{"formula": "MgZnSSe", "sg": "No. 160", "xc": "PET-OMAD-S (machine-learned potential)", "volume [Å³ per atom]": 22.4}
{"formula": "Al2Ge3", "sg": "No. 69", "xc": "PBEsol", "volume [Å³ per atom]": 17.4}
{"formula": "Y2Pt4PbGa", "sg": "No. 162", "xc": "r2SCAN", "volume [Å³ per atom]": 19.9}
{"formula": "ScGa2", "sg": "No. 191", "xc": "r2SCAN", "volume [Å³ per atom]": 17.5, "observed": "ScGa2 (Imma): volume 18.06 Å³/atom (diffraction)"}
{"formula": "CsInCl3", "sg": "No. 221", "xc": "PBEsol", "volume [Å³ per atom]": 30.7}
{"formula": "lead monoselenide (PbSe)", "sg": "No. 160", "xc": "r2SCAN", "volume [Å³ per atom]": 35.6, "observed": "PbSe (Fm-3m): volume 28.45 Å³/atom (120 K, diffraction)"}
{"formula": "C3H9ClSi", "sg": "No. 11", "xc": "HSE06+D3", "volume [Å³ per atom]": 11.2, "observed": "volume 11.72 Å³/atom (157 K, diffraction)"}
{"formula": "USiS", "sg": "P4/nmm", "case": "+2.4% biaxial strain in the (001) plane", "xc": "PBEsol", "volume [Å³ per atom]": 18.7, "observed": "unstrained USiS (P4/nmm): volume 19.59 Å³/atom (diffraction)"}
{"formula": "Pd7PbAs2", "sg": "No. 139", "xc": "r2SCAN", "volume [Å³ per atom]": 16.9}
{"formula": "VTiCN", "sg": "No. 160", "xc": "optB88-vdW", "volume [Å³ per atom]": 9.4}
{"formula": "NaLaIn2I6", "sg": "No. 146", "xc": "HSE06", "volume [Å³ per atom]": 46.4}
{"formula": "Hg2ZnTe3", "sg": "No. 164", "xc": "BEEF-vdW", "volume [Å³ per atom]": 28.6}
{"formula": "D019 Ti3Sn", "xc": "PET-MAD-S 1.6 (machine-learned potential)", "volume [Å³ per atom]": 18.0}
{"formula": "Au3Ge", "sg": "No. 59", "xc": "PBEsol", "volume [Å³ per atom]": 17.2}
{"formula": "Ti4AuC2As", "sg": "P-6m2", "case": "+4.5% uniaxial strain along [11-20]", "xc": "PET-OMat-S (machine-learned potential)", "volume [Å³ per atom]": 13.9}
{"formula": "Hf3Pb3C4Ge2", "sg": "No. 25", "xc": "PET-OMAD-S (machine-learned potential)", "volume [Å³ per atom]": 20.3}
{"formula": "Au2CdGeS4", "sg": "No. 31", "xc": "PBEsol", "volume [Å³ per atom]": 22.1}
{"formula": "Ta2NbMoSe8", "sg": "No. 25", "xc": "r²SCAN+rVV10", "volume [Å³ per atom]": 22.0}
{"formula": "TiCr5Ga2", "sg": "No. 115", "xc": "r2SCAN", "volume [Å³ per atom]": 12.4}
{"formula": "Mo2FePt9", "sg": "No. 123", "xc": "HSE12", "volume [Å³ per atom]": 15.1}
{"formula": "Mg3Cu2Pb2P4", "sg": "No. 164", "xc": "r2SCAN", "volume [Å³ per atom]": 19.9}
{"formula": "Ti3FeTe6", "sg": "No. 148", "xc": "PBEsol", "volume [Å³ per atom]": 22.1}
{"formula": "CsSbTe2", "sg": "No. 160", "xc": "PBE0", "volume [Å³ per atom]": 39.2}
{"formula": "Co2Ni2Cu3", "sg": "No. 44", "case": "-1% [001] uniaxial strain", "xc": "EAM (force field)", "volume [Å³ per atom]": 11.3}
{"formula": "MgLa4Ag2Zn", "sg": "R-3m", "xc": "PET-OMat-S (machine-learned potential)", "volume [Å³ per atom]": 28.5}
{"formula": "W2Au", "sg": "No. 12", "xc": "PET-OMat-S (machine-learned potential)", "volume [Å³ per atom]": 16.8}
{"formula": "Al2GaSe3", "sg": "No. 12", "xc": "rev-vdW-DF2", "volume [Å³ per atom]": 25.2}
{"formula": "NaMgBiI6", "sg": "No. 149", "xc": "r2SCAN", "volume [Å³ per atom]": 40.1}
{"formula": "Pd6SbTe2", "sg": "No. 107", "xc": "HISS", "volume [Å³ per atom]": 18.9}
{"formula": "InAl3N2As2", "sg": "R3m", "xc": "PBEsol", "volume [Å³ per atom]": 17.4}
{"formula": "krypton (Kr)", "sg": "No. 229", "xc": "rVV10", "volume [Å³ per atom]": 43.3}
{"formula": "YCuPbS3", "sg": "No. 11", "xc": "SG4", "volume [Å³ per atom]": 20.7}